{"formula": "elemental sulfur", "sg": "P3_121", "xc": "r²SCAN+D4", "cell volume per atom [Å³ per atom]": 25, "experimental value": "S (Fddd): volume = 25.78 Å³/atom (diffraction)"}
{"formula": "FeRuBi2O6", "sg": "C2/m", "xc": "GGA-PBEsol", "cell volume per atom [Å³ per atom]": 12}
{"formula": "Pb3Se2Te", "sg": "C2/m", "case": "C2/m ordered phase", "xc": "MACE-MPA-0 (machine-learned potential)", "cell volume per atom [Å³ per atom]": 32}
{"formula": "CdSnO2", "sg": "P4mm", "xc": "PBE+D3(BJ)", "cell volume per atom [Å³ per atom]": 17}
{"formula": "ordered Ta0.6Nb0.4C", "sg": "C2/m", "xc": "SevenNet-0 (machine-learned potential)", "cell volume per atom [Å³ per atom]": 11}
{"formula": "ordered In0.5Ga0.5P", "sg": "P3m1", "xc": "GGA-PBEsol", "cell volume per atom [Å³ per atom]": 23}
{"formula": "Ni3CoHf2Si4", "sg": "C222", "case": "-1.5% biaxial strain parallel to (001)", "xc": "GGA-PBE", "cell volume per atom [Å³ per atom]": 13}
{"formula": "iron tribromide", "sg": "R-3", "case": "+2.4% biaxial strain parallel to (0001)", "xc": "LDA", "cell volume per atom [Å³ per atom]": 26}